Simulation summary

PtCo2Cu3 (space group P-6m2, hexagonal) was studied in DFT-r2SCAN (remark: without LO-TO splitting), where its highest zone-center phonon frequency equals 264 cm⁻¹.
PbCdSn2Te4 (space group C2/m) was studied in PET-OMat-S (machine-learned potential), where its volume equals 32.5 Å³ per atom.
AlN (space group Fm-3m, cubic) ((111) biaxial strain, ε = -0.5%) was studied in DFT-r2SCAN, where its lattice constant a equals 4.021 Å, its density equals 4.186 g/cm³, its mean distance to the nearest neighbour equals 2.011 Å, its shortest distance from Al to its first shell of neighbours equals 2.011 Å, its longest distance from Al to its first shell of neighbours equals 2.011 Å and its strain normal to the (111) plane equals 0.073 %. As measured, unstrained AlN (Fm-3m) has a = 4.045 Å (powder). As measured, unstrained AlN (hexagonal, P63mc) has a density of 3.26 g/cm³ (theoretical).
Sr2TeBr2 (space group R-3m) (+1.5% uniaxial strain along [0001]) was studied in MACE-MPA-0+D3(BJ) (machine-learned potential), where its energy relative to the unstrained cell equals 0.198 meV/atom and its uniaxial stress, positive in tension equals 0.110 GPa.
Within DFT-PBEsol, YNi2In (space group R-3m) is found to have a volume of 17.3 Å³ per atom.
In3GaP3Sb (space group Pm, monoclinic) was studied in DFT-HSE06, where its theoretical smallest direct gap equals 0.174 eV.
Ca4SeS2Te (space group Pmmm) was studied in PET-MAD-S 1.6 (machine-learned potential) (remark: without LO-TO splitting), where its highest zone-center phonon frequency equals 271 cm⁻¹.
Within DFT (LDA), CsTlK2I4 (space group P2/m, monoclinic) is found to have an elastic Debye temperature of 118.6 K.
Within DFT-r2SCAN, Pb5SSe4 (space group I4/mmm) is found to have a lattice constant a of 4.342 Å, a lattice constant c of 30.68 Å, a density of 7.945 g/cm³ and a mean distance to the nearest neighbour of 3.041 Å.
CdZnTe2 (space group Pmm2) (+2% biaxial strain in the (001) plane, other dimensions held) was studied in PET-OMat-S (machine-learned potential) (remark: without LO-TO splitting), where its highest zone-center phonon frequency equals 170 cm⁻¹.
TiVCo2P2 (space group P-4m2, tetragonal) was studied in PET-OMat-S (machine-learned potential), where its formation energy equals -0.80 eV per atom.
Within MACE-MPA-0 (machine-learned potential), K2BaO2 (space group P-3m1, trigonal) is found to have a volume of 22.9 Å³ per atom.